DFT results

When hexagonal Ga3Ru2Sr in P6/mmm (in the unit cell of CaRu2Ga3) is calculated with GGA-PBEsol, the phonon-induced electrical resistivity parallel to the basal plane at room temperature is 94.11 micro-ohm cm, the c-axis electron-phonon resistivity at room temperature is 24.10 micro-ohm cm, the e-ph coupling constant is 0.575 and the electron mean free path at room temperature is 3.921 nm.
We ran r2SCAN+SOC on MgScCu in Cmcm and found that its calculated E_gap is 0.00 eV.
We ran TASK on cubic AlCoVLi in F-43m and found that its effective mass of electrons is 0.50 m_0.
When AuIn2 in Fm-3m (+1.6% uniaxial strain along [111]) is calculated with HSE06 hybrid DFT, the mean atomic volume is 23.9 Å³ per atom. Experiment gives unstrained AuIn2 (Fm-3m) a volume of 22.91 Å³/atom (diffraction).
We ran r2SCAN meta-GGA on trigonal ZnCu2Mg3Si2 in P3m1 and found that its electronic density of states near the Fermi level (within about 0.2 eV) is 0.250 states/eV per atom.
We ran r2SCAN+rVV10 on rhombohedral SnInTe in R-3m and found that its lowest zone-center optical phonon frequency (negative if imaginary) is 29.69 1/cm.
We ran HSE06 hybrid DFT on Hf4C3N in Cmmm and found that its electronic density of states near the Fermi level (within about 0.2 eV) is 0.127 states/eV per atom.
When monoclinic Zn3Hg3Se4Te2 in Cm (under an applied pressure of 1.5 GPa) is calculated with HSE06 hybrid DFT, the calculated minimum direct band gap is 0.844 eV.
When tetragonal Pd4Mo in I4/m is calculated with HSE06 hybrid DFT, the elastic constant C33 is 293.9 GPa, the elastic constant C44 is 113.7 GPa, the Poisson's ratio νH in the Hill approximation is 0.335, the longitudinal wave velocity of the polycrystalline aggregate is 5.272 km/s, the aggregate shear-wave velocity VS is 2.625 km/s and the Debye temperature ΘD from the average sound velocity is 358.2 K.
We ran r2SCAN meta-GGA on Mg2Zn2S3Se in Pm (-1.6% uniaxial strain along [010]) and found that its lowest zone-center optical phonon frequency (negative if imaginary) is 65.86 1/cm, its average high-frequency dielectric constant is 4.703 and its direction-averaged n(0) is 2.169.
We ran PET-OMat-S (machine-learned potential) on In6P2AsSb3 in P3m1 and found that its G_VRH is 19.99 GPa, its Young's modulus (Voigt–Reuss–Hill average) is 51.74 GPa, its elastic constant C11 is 69.55 GPa, its elastic constant C12 is 31.64 GPa, its elastic constant C13 is 22.21 GPa and its elastic constant C33 is 85.89 GPa.
When HfAgZnIn in P4mm is calculated with GGA-PBEsol, the lowest zone-center optical phonon frequency (negative if imaginary) is 81.09 1/cm.